Calculated properties

ZrSeTe (P3m1), sheet, 1 layer by SevenNet-0 (machine-learned potential) (remark: doubtful: it includes the strain energy of another functional's geometry) => formation energy -1.11 eV/atom
BaSrPbHfO6 (#216) by WC (remark: doubtful: it includes the strain energy of another functional's geometry) => formation energy -2.56 eV/atom
RhPtO4 (#47) by PBE (remark: doubtful) => formation energy -0.65 eV/atom
rutile VO2 (P42/mnm) by PBEsol (remark: doubtful) => formation energy -2.45 eV/atom [lab value: formation enthalpy = -713 kJ/mol (tetragonal)]
Ni2Ag3 (C2/m) by PET-OMat-S (machine-learned potential) => formation energy 0.18 eV/atom
Y3Si2I (#164) by PBEsol => formation energy -0.91 eV/atom
La2Sb (I4/mmm) by PBE => formation energy -0.91 eV/atom [lab value: formation enthalpy = -293.8 kJ/mol (300 K, direct-reaction isoperibol calorimetry)]
InGa2AsP2 (#9) by WC (remark: doubtful: it includes the strain energy of another functional's geometry) => formation energy -0.30 eV/atom
chalcopyrite CdGeAs2 (I-42d) by PET-OMat-S (machine-learned potential) => formation energy -0.08 eV/atom [lab value: formation enthalpy = -64.8 kJ/mol, or -0.168 eV/atom]
PtBi2 (platinum dibismuthide) (#139) by MACE-MPA-0 (machine-learned potential) => formation energy -0.14 eV/atom
BaSrTiPbO6 (#8) by MACE-MPA-0 (machine-learned potential) => formation energy -2.53 eV/atom
SnGeTe2Se2, 2D form by PBEsol => formation energy -0.05 eV/atom
L12 FeCu3 (Pm-3m) by PET-OMat-S (machine-learned potential) (remark: not the ground state) => formation energy 0.20 eV/atom
CdZnAl2Ga2O8 (#12) by MACE-MPA-0 (machine-learned potential) => formation energy -2.12 eV/atom
AlIn3BP5 (#8) by rSCAN (remark: doubtful: it includes the strain energy of another functional's geometry) => formation energy -0.30 eV/atom
In3PAsSb (#44) by PET-OMAD-S+D3(BJ) (machine-learned potential) => formation energy -0.06 eV/atom
Ti4CrWN6 (#12) by PBE => formation energy -1.22 eV/atom
half-Heusler NiMnSb (F-43m) by PET-OMat-S (machine-learned potential) => formation energy -0.21 eV/atom
MnNi2Ge2 (#63) by PET-OMat-S (machine-learned potential) => formation energy -0.15 eV/atom
Al3In2GaN6 (#1) by PW91 (remark: doubtful: it includes the strain energy of another functional's geometry) => formation energy -0.75 eV/atom
Sc5Ga3O12 (R3) by MACE-MPA-0 (machine-learned potential) => formation energy -3.01 eV/atom
hexagonal gallium telluride, 2D form, 1 layer thick by PET-MAD-S 1.6 (machine-learned potential) (remark: doubtful: it includes the strain energy of another functional's geometry) => formation energy -0.44 eV/atom
LaBiO2I2 (P4mm) by r²SCAN+rVV10 => formation energy -2.22 eV/atom
ZrVC2 (#166) by MACE-MPA-0 (machine-learned potential) => formation energy -0.58 eV/atom
Ag4BrCl3 (#221) by PBEsol => formation energy -0.40 eV/atom
Cu2GaInO4 (#164) by PBEsol => formation energy -1.25 eV/atom
LaH3 (Fm-3m) by r2SCAN => formation energy -0.68 eV/atom
beta-gallium(III) selenide (#9) by PET-MAD-S 1.6+D3(BJ) (machine-learned potential) => formation energy -0.71 eV/atom [lab value: Ga2Se3 (phase not stated): formation enthalpy = -406 kJ/mol, or -0.8416 eV/atom]
MgCd5O6 (#5) by revPBE+D3(BJ) (remark: doubtful: it includes the strain energy of another functional's geometry) => formation energy -1.20 eV/atom
MnFeCo3Ni3 (#99) by PBEsol => formation energy -0.01 eV/atom
Mo2S3Te (#8), 2D form, 1 layer thick by r²SCAN+D3(BJ) => formation energy -0.76 eV/atom
oP10-iron tetraboride by PBE => formation energy -0.16 eV/atom